Simulation summary

When the Ge<sub>N</sub> defect (3-fold site) in Si<sub>2</sub>CN<sub>4</sub> (space group Pc) (1 out of 16) is calculated with AM05, the calculated widest gap near the Fermi level is 2.284 eV and the calculated gap between filled and empty levels is 0.723 eV.

We ran HSE06 on the Ti<sub>Ta</sub> defect in Tl<sub>3</sub>TaS<sub>4</sub> (space group I-43m) (1 out of 4) and found that its calculated widest gap near the Fermi level is 3.191 eV and its calculated gap between filled and empty levels is 0.000 eV. Measurements on undoped Tl3TaS4 (I-43m) find an optical gap of 2.6 eV (optical transmittance edge).

We ran HSE06 on the neutral Mn<sub>i</sub> defect in InMnVF<sub>6</sub> (space group P312) (27-atom simulation cell) and found that its calculated widest gap near the Fermi level is 2.328 eV, its calculated gap between filled and empty levels is 0.000 eV, its net spin moment of the cell is 28 μB and its largest spin moment on one atom is 4.655 μB.

We ran HSE06 on the neutral Vac<sub>Na</sub> defect (site 1 of 2) in Na<sub>2</sub>LiTlCl<sub>6</sub> (space group R3) (40-atom simulation cell) and found that its calculated widest gap near the Fermi level is 3.521 eV and its net spin moment of the cell is 1 μB.

We ran HISS on the Si<sub>Sn</sub> defect in ordered ZnSnAs<sub>0.5</sub>Sb<sub>1.5</sub> (space group C2) (1 out of 8) (remark: doubtful: the k-points may have missed a band edge, or a crossing of bands) and found that its calculated widest gap near the Fermi level is 0.918 eV and its calculated gap between filled and empty levels is 0.918 eV.

We ran HSE06 on a 2D slab of strontium dithionate (SrS<sub>2</sub>O<sub>6</sub>) and found that its calculated widest gap near the Fermi level is 7.244 eV and its calculated gap between filled and empty levels is 7.244 eV.

When the Ca<sub>Ti</sub> defect in titanium(IV) oxide-II (space group Pbcn) (1 out of 8) is calculated with r2SCAN, the calculated widest gap near the Fermi level is 2.420 eV and the calculated gap between filled and empty levels is 0.301 eV. In experiments on TiO2 (Pbcn), the band gap is 3.18 eV (powder, nanostructure, valence-loss EELS and UV-VIS diffuse reflectance).

When Be<sub>6</sub>Cd<sub>2</sub>Zn<sub>4</sub>Te<sub>11</sub>Br (space group Cm) (near configuration) is calculated with HSE06, the calculated widest gap near the Fermi level is 0.405 eV, the calculated gap between filled and empty levels is 0.169 eV and the largest spin moment on one atom is 0.001 μB.